orthorhombic CaCl2 (Pnnm): calculated and measured properties

Band gap
- calculated, GW (G0W0 from LDA): 8.35 eV
- calculated, revPBE: 5.44 eV
- calculated, SCAN: 6.04 eV
- calculated, GGA-PBE: 5.37 eV
- calculated, r²SCAN: 6.02 eV
- calculated, GW (G0W0 from PBE): 8.57 eV
- calculated, HSE: 7.03 eV
- calculated, revTPSS: 5.72 eV
- calculated, GW (G0W0 from r2SCAN): 9.25 eV
- calculated, rSCAN: 6.02 eV
- calculated, PBE0: 7.76 eV
- calculated, LDA: 5.17 eV
- calculated, GGA-PBEsol: 5.38 eV
- calculated, LDA (VWN): 5.19 eV
- expt.: 10.5 eV (single crystal, XPS and quantum yield)

Lattice thermal conductivity at 300 K
- calculated, Boltzmann equation in PET-MAD, on a structure that the potential relaxed and DFT didn't, by the Boltzmann equation in a learned potential: 2.06 W/(m K)
- calculated, Boltzmann equation in PET-OMAD (on a structure that the potential relaxed and DFT didn't), by the Boltzmann equation in a learned potential: 1.6 W/(m K)
- calculated, Boltzmann equation in r2SCAN+rVV10: 2.54 W/(m K)
- calculated, r2SCAN+rVV10: 2.5 W/(m K)
- expt.: 0.04 W/(cm K), or 4 W/(m K) (thermal conductivity)

Cohesive energy
- calculated, diffusion Monte Carlo on cohesion (with LDA's fixed nodes): 4.31 eV/atom
- calculated, r²SCAN: 4.3 eV/atom
- calculated, RPA, on the r2SCAN+rVV10 structure: 4.02 eV/atom
- calculated, r2SCAN+rVV10: 4.41 eV/atom
- calculated, AFQMC, on the r2SCAN+rVV10 structure: 4.28 eV/atom
- calculated, AFQMC on cohesion (with the RPA's size correction): 4.28 eV/atom
- calculated, the RPA on formation and cohesion (on r2SCAN's orbitals): 4.02 eV/atom
- calculated, diffusion Monte Carlo, on the r2SCAN+rVV10 structure: 4.26 eV/atom
- expt.: 290.7 kcal/mol, or 4.202 eV per atom
- expt.: 291.5 kcal/mol, or 4.214 eV per atom
- expt.: 1217.4 kJ/mol, or 4.2058 eV per atom (298.15 K, enthalpy of atomisation at 298 K)

Static dielectric constant
- calculated, GGA-PBE: 7.156
- calculated, PW91: 7.169
- calculated, r2SCAN+D4: 6.46
- calculated, r2SCAN and r2SCAN+rVV10: 6.47
- calculated, GGA-PBEsol: 7.138
- calculated, r2SCAN+rVV10: 6.5
- expt.: 10.5 (deformed rutile)

Thermal expansion at 300 K
- calculated, GGA-PBEsol: 22.95 10⁻⁶/K
- calculated, r²SCAN: 19.1 10⁻⁶/K
- expt.: 22.3 10⁻⁶/K (300 to 463 K)

Formation energy
- calculated, HSE: -2.576 eV/atom
- calculated, optB88-vdW: -2.714 eV/atom
- calculated, GGA-PBE: -2.45 eV/atom
- calculated, PET-OMat-S (machine-learned potential): -2.589 eV/atom
- calculated, LDA: -2.629 eV/atom
- calculated, SCAN: -2.751 eV/atom
- calculated, BLYP: -2.552 eV/atom
- calculated, r²SCAN: -2.74 eV/atom
- calculated, HSEsol: -2.603 eV/atom
- calculated, r2SCAN+D4: -2.795 eV/atom
- calculated, PET-OMATPES (a learned potential that was trained on r2SCAN), at its own relaxed structure and not DFT's: -2.726 eV/atom
- calculated, PET-MAD (a learned potential that was trained on r2SCAN), at its own relaxed structure and not DFT's: -2.738 eV/atom
- calculated, vdW-DF3-opt2: -2.635 eV/atom
- calculated, PW91: -2.615 eV/atom
- expt.: -795.1 kJ/mol, or -2.747 eV/atom (formation enthalpy, 298 K, Kubaschewski thermochemical tables)
- expt.: -796 kJ/mol, or -2.75 eV/atom (formation enthalpy, CaCl2 type)
- expt.: -795.7 kJ/mol, or -2.749 eV/atom (formation enthalpy, 298 K, experimental value from the JANAF tables)